formula  space group  system  expt.  theory  remark  result
orthorhombic STe5Zn6  C222  -  -  r2SCAN+rVV10  -  E_form -0.59 eV per atom
trigonal Cs2F6Pd  P-3m1  under 20 GPa pressure  Cs2F6Pd (Fm-3m) at ambient pressure: volume = 20.25 Å³/atom (diffraction)  r2SCAN+D3(BJ)-ATM  -  mean atomic volume 13.5 Å^3/atom
orthorhombic CoNb2Ti  Imm2  -  -  PBEsol  -  calculated bandgap 0.00 eV
InAlP2  P-4m2  -3% biaxial strain in the (100) plane  -  r2SCAN  doubtful  εs 10.7
trigonal Ag2As2BaCa  P-3m1  under biaxial strain of +2% in the (11-20) plane  -  PBEsol  doubtful: differences from other cells or methods may come from unequal k-meshes, smearings or other settings; without LO-TO splitting  ω_max(Γ) 191 1/cm
trigonal AgCdLaSb2  P3m1  -  -  rev-vdW-DF2  -  mean atomic volume 28.4 Å^3/atom
trigonal KLaSe2  P-3m1  -  -  PET-OMAD-S (machine-learned potential)  -  lowest optical phonon frequency at Γ (imaginary shown as negative) 69.66 1/cm; κl,avg (300 K) 1.580 W/m-K; basal-plane (⊥ c) lattice thermal conductivity at T = 300 K 1.780 W/m-K; κph ∥ c at 300 K 1.179 W/m-K; orientation-averaged phonon thermal conductivity at 300 K for isotopically pure material 1.589 W/m-K
hexagonal Ga2Sc  P6/mmm  -  -  r2SCAN  -  E_form -0.62 eV per atom
tetragonal BiCo4Ga2Nb4Sb  I-4  -  -  MACE-MPA-0 (machine-learned potential)  -  E_form -0.21 eV per atom
rhombohedral CSn3  R-3m  -  -  PBEsol  without LO-TO splitting  ω_max(Γ) 577 1/cm
tetragonal AgNiTi  I4mm  -  -  BLYP  doubtful: it includes the strain energy of another functional's geometry  E_form -0.15 eV per atom
orthorhombic BrILu2S2  Pmm2  -  -  r2SCAN+rVV10  -  calculated smallest direct gap 2.881 eV
monoclinic Ag4CaSr5Zn2  C2/m  under 4 GPa pressure  -  r2SCAN  without LO-TO splitting  ω_max(Γ) 180 1/cm
TiTaMnPt  F-43m  -  -  rMS-RPBEl  -  mean atomic volume 15.0 Å^3/atom
Ga3AlAs4  R3m  -  Ga0.75Al0.25As (alloy, F-43m): band gap = 1.81 eV (film, 300 K, direct, reflectivity)  optB86b-vdW  -  calculated bandgap 0.62 eV
InGa2AlAsSb3  Cm  -  -  r2SCAN  -  ρ 5.196 g/cm3; mean nearest-neighbour distance 2.581 Å; lattice constant a 14.36 Å; unit-cell parameter b 4.342 Å; cell length c 7.504 Å; lattice parameter β (conventional cell) 99.87 °